Calculated properties

When ilmenite-type MgTiO3 is calculated with RPBE, the elastic constant C33 is 240 GPa, the elastic constant C44 is 65.7 GPa and the elastic constant C66 is 86.1 GPa.
We ran rev-vdW-DF2 on iron arsenide (Fe2As) in P4/nmm and found that its elastic constant C33 is 306 GPa, its elastic constant C44 is 23.1 GPa and its elastic constant C66 is 56.6 GPa.
When KPb2Cl5 in P21/c is calculated with BLYP, the elastic constant C33 is 21.2 GPa, the elastic constant C44 is 4.9 GPa and the elastic constant C66 is 5.3 GPa.
Experimentally, BaF2 (Fm-3m) has a C44 of 24.98 GPa (300 K, ultrasonic pulse-echo). We ran RPBE on cubic BaF2 in Fm-3m and found that its elastic constant C33 is 78.5 GPa, its elastic constant C44 is 19.5 GPa and its elastic constant C66 is 19.5 GPa.
We ran PBE on perovskite YTiO3 in Pnma and found that its elastic constant C33 is 287 GPa, its elastic constant C44 is 66.0 GPa and its elastic constant C66 is 92.4 GPa.
We ran optB86b-vdW on chromium gallium carbide (Cr2GaC) in P63/mmc and found that its elastic constant C33 is 328 GPa, its elastic constant C44 is 133 GPa and its elastic constant C66 is 120 GPa.
In the lab, NbC (Fm-3m) shows a C44 of 150 GPa (rock salt, single crystal). When rock-salt NbC in Fm-3m is calculated with r2SCAN+D3, the elastic constant C33 is 704 GPa, the elastic constant C44 is 185 GPa and the elastic constant C66 is 185 GPa.
We ran PBE on CoSb3 skutterudite and found that its elastic constant C33 is 182 GPa, its elastic constant C44 is 49.7 GPa and its elastic constant C66 is 49.7 GPa.